Simulation summary

Task: estimate the rev-vdW-DF2 result for MoSnSe4 [P-6m2].
Answer: E_form -0.28 eV atom⁻¹

Q: What does DFT-PBEsol give for monoclinic Ag4PdNiSn2 [Pm]?
A: The lattice parameter along the a axis is 4.857 Å, the lattice parameter b is 4.613 Å, the c is 5.949 Å, the theoretical density is 10.39 g cm⁻³, the mean distance to the closest neighbouring atom is 2.783 Å and the lattice parameter β (conventional cell) is 90.29 deg.

Task: estimate the DFT (LDA) result for B1 PbTe (-0.5% isotropic strain within the (001) plane).
Answer: strain energy per atom 0.741 meV atom⁻¹ and mean in-plane stress σ∥ (positive = tensile) -0.744 GPa

Q: What does SevenNet-0 (machine-learned potential) give for tetragonal Co6PtNi [P4/mmm] (remark: without LO-TO splitting)?
A: The highest optical phonon frequency at Γ is 237 1/cm.

Task: estimate the DFT-PBEsol result for monoclinic ordered Ta0.25Nb0.75P [Cc] (Cc ordered phase, 38% dissimilar pairs).
Answer: ΔE vs. C2 order 0.100 meV atom⁻¹

Task: estimate the LAK result for ScCa2TaO6 [Pmm2] (remark: doubtful).
Answer: harmonic average of the effective mass of holes over crystal directions 1.614 m_0

Q: What does DFT-r2SCAN give for hexagonal Na2Se [P6_3/mmc] (fixed Na2S cell)?
A: The G_VRH is 19.19 GPa, the E_VRH is 50.38 GPa, the single-crystal elastic constant C11 is 87.95 GPa, the single-crystal elastic constant C12 is 59.82 GPa and the single-crystal elastic constant C13 is 23.63 GPa.

Task: estimate the PBEsol+D3(BJ) result for trigonal Ga2Pb [P-3m1].
Answer: cell volume per atom 21.8 Å3/atom

Q: What does DFT-PBE give for t-ZrO2 (-4.5% isotropic strain within the (100) plane) (remark: without LO-TO splitting)?
A: The highest optical phonon frequency at Γ is 685 1/cm.
When unstrained ZrO2 (tetragonal, P42/nmc) is measured, the highest zone-centre phonon is 648 cm⁻¹ (powder, Raman spectroscopy).

Task: estimate the DFT-PBEsol result for tetragonal ordered Hf0.5Zr0.5N [P4/mmm].
Answer: density of states within about 0.2 eV of the Fermi energy 0.318 states/eV per atom and Fermi velocity averaged over the Fermi surface 9.868 10⁵ m/s

Q: What does DFT-r2SCAN give for cubic V4GaTe8 [F-43m]?
A: The E_form is -0.53 eV atom⁻¹.

Q: What does DFT (LDA) give for orthorhombic ordered Sr1.5Ca1.5AuZn0.5Hg0.5 [Amm2] (+1.2% isotropic strain within the (001) plane) (remark: doubtful)?
A: The density of states within about 0.2 eV of the Fermi energy is 0.572 states/eV per atom.